Calculated properties

LaYAg2Te4 (space group P-3m1) by r2SCAN+rVV10 => net moment 0.0 μB per atom
TaB (space group Pnma) by GGA-PBE => shear modulus 212 GPa, Young's modulus 510 GPa
TiCoBe2 (space group I4/mmm) by r²SCAN => volume 10 Å³ per atom
SbBO4 (space group I4_1/amd) by GGA-PBE => density 5.79 g/cm³, cohesive energy 5.15 eV/atom
Co8Ni3Cu3 (space group R-3m) by r²SCAN (remark: the magnetic order is undecided) => net moment 1.2 μB per atom
Ba3Al4Si2 (space group P-62m) by r²SCAN => volume 29 Å³ per atom
ScFe6Ga6 (space group Immm) by r²SCAN => largest atomic moment 2.90 μB, magnetisation 0.91 T, size of the spin polarisation at Fermi level 9 %, lead of parallel spins over the best other order 36.8 meV per magnetic atom
PbGeO4 (space group I41/a) by r²SCAN => bulk modulus 155 GPa
Gd3Cu4Ge4 (space group Immm) by r²SCAN => energy of formation -0.6 eV per atom
Sc3ZrAs3S (space group P4/mmm) by r²SCAN => density 5.06 g/cm³, cohesive energy 5.33 eV/atom, states at Fermi level 0.335 per eV per atom
ScZr7Co16In8 (space group Fm-3m) by r²SCAN => volume 16 Å³ per atom
WP2 (space group C2/m) by GGA-PBE => net moment 0.0 μB per atom
Na2FeAgAs2 (space group P-4m2) by HSE => computed least direct gap 1.03 eV
LaTaON2 (space group I2_12_12_1) by r2SCAN+rVV10 => density 9.18 g/cm³, energy above competing phases 24 meV/atom, cohesive energy 7.30 eV/atom
Cs2KYbF6 (space group Fm-3m) by r²SCAN => energy of formation -3.5 eV per atom
NaV2O5 (space group Cmcm) by r2SCAN+U => energy of formation -2.4 eV per atom
Fe2BrF5 (space group P4/nbm) by r2SCAN+rVV10 => lead of parallel spins over the best other order -225 meV per magnetic atom
BaCa(CO3)2 (space group R-3) by r²SCAN => bulk modulus 64 GPa [experimental value: BaCa(CO3)2 (barytocalcite, monoclinic, P21/m): bulk modulus = 57 GPa (single crystal, 300 K, high-pressure single-crystal and powder XRD)]
scheelite-type PbWO4, start: r²SCAN by G₀W₀@r2SCAN => least direct gap by G0W0 from r2SCAN 5.18 eV, excess of the least direct gap over the band gap by G0W0 from r2SCAN 0.09 eV [experimental value: optical gap = 4.3 eV (exciton peak from polarized reflectivity)]
CoAuSe2Br4 (space group Cc) by r2SCAN+rVV10 => net moment 0.0 μB per atom
ScNbNi2Sn2 (space group I-42d) by GGA-PBE => density 7.34 g/cm³, energy above competing phases -107 meV/atom, cohesive energy 5.03 eV/atom
TlCuFeS2 (space group Cc) by r²SCAN => largest atomic moment 3.07 μB, magnetisation 0.00 T, lead of parallel spins over the best other order -114 meV per magnetic atom
ZnP2O6 (space group P2_1) by r²SCAN => electronic permittivity by r2SCAN 2.20
CsCl-type TiCo by GGA-PBE => net moment 0.4 μB per atom